First-principles data

zinc-doped InP with a dopant concentration of 10^16.72 cm⁻³, grown at 850 °C and anion share 0.55 was studied in our DFT code (r2SCAN), where its decimal logarithm of the hole number density per cubic centimetre equals 16.71, its acceptor energy level equals 0.0331 eV, its log₁₀(solubility/cm⁻³) equals 19.58 and its supersaturation of the dopant equals -0.973 eV.
Within HSE06 defect energies with mass action, niobium-doped WS2 with a dopant concentration of 10^20.7 cm⁻³, grown at 1050 °C and anion share 0.87 is found to have a decimal logarithm of the hole number density per cubic centimetre of 20.70 and a supersaturation of the dopant of 0.0277 eV.
the Ir/2-layer AlP/GaP(110) stack was studied in our DFT code (LDA), where its midgap state density (log10) equals 13.42 per eV and cm², its interfacial work of separation equals 2.42 J/m² and its interface slope parameter S equals 0.11.
Na3BaLaO4 [#8] was studied in r²SCAN, where its heat of formation equals -2.32 eV per atom.
Within r2SCAN+rVV10, the (11-1) RuSb2Te surface [#2] (another cut of the same face) (remark: may be polar) is found to have a surface energy of 0.99 J/m².
Within DD-RSH-CAM with spin-orbit coupling, sulvanite-type Cu3TaTe4 is found to have a calculated bandgap difference (lowest direct − fundamental, DD-RSH-CAM) of 0.68 eV.
β-LiGaO2 was studied in G0W0 from r2SCAN, where its calculated G₀W₀ gap equals 6.23 eV. As measured, LiGaO2 (Pna21) has a band gap of 5.6 eV (powder, optical band gap).
A v_O[0] center in calcium-ferrite-type CaGa2O4 [#62] (O-rich regime) was studied in r²SCAN, where its E_f equals 5.67 eV.
Within PBEsol against the same structure, HfIrSn [#189] (compare: structure) is found to have a relative energy ΔE_PBEsol referenced to the lower-energy structure reported for the trial of -16 meV per atom.
the (100) PtBe surface [#221] was studied in GGA-PBE, where its vacuum work function equals 4.54 eV.
Within r²SCAN, Th3C2NF [R-3m] is found to have a heat of formation of -1.51 eV per atom.
CaSiSe3 [#14] was studied in r2SCAN+rVV10, where its volumetric mass density equals 3.80 g cm⁻³ and its cohesive energy of the solid equals 4.20 eV per atom.
Within r²SCAN, NdAl3C3 [#194] (remark: 4f levels left out) is found to have a calculated band gap of 0.00 eV.
Sr2BiI [#166] was studied in r2SCAN+rVV10, where its magnetic moment equals 0.00 μB per atom.
ZrGe [#62] was studied in r²SCAN, where its magnetic moment equals 0.00 μB per atom.
CsSnI3 [#63] was studied in HSE, where its calculated band gap equals 2.11 eV.
Within r²SCAN, HfSi2PoO8 [#82] is found to have a volumetric mass density of 7.61 g cm⁻³, an energy relative to competing phases of 78 meV per atom and a cohesive energy of the solid of 6.06 eV per atom.
Within r²SCAN, CsNaPd4P4 [P4/mmm] is found to have a magnetic moment of 0.00 μB per atom.
The (001) surface of LiPb2Se6 [I4/mcm] was studied in r2SCAN+rVV10, where its vacuum work function equals 4.39 eV.
Rb2NaAlF6:Cr3+ (8 GPa) was studied in our DFT code and PySCF (periodic CASCI), where its E(²E) equals 1.943 eV, its Stokes shift of the ⁴T_2 state equals 0.359 eV and its emission transition energy equals 1.681 eV.
the (10-11) La3Mg3Ni2Al surface [#189] (spin-unpolarized) was studied in r²SCAN, where its surface energy equals 0.88 J/m².
Th2Ir2Pb [P4/mbm] was studied in r²SCAN, where its calculated band gap equals 0.00 eV.
Within r²SCAN, FeRuIrP2 [#156] is found to have a volume per atom of 13.1 A^3/atom.
Within HSE, BaGaSiH [#156] is found to have a calculated band gap of 0.98 eV.